When tetragonal EuB<sub>2</sub>S<sub>4</sub> [I422, No. 97] is calculated with r2SCAN+rVV10, the atomic volume is 18.6 Å³ per atom. In experiments on EuB2S4 (P21/c), the volume is 18.42 Å³/atom (diffraction).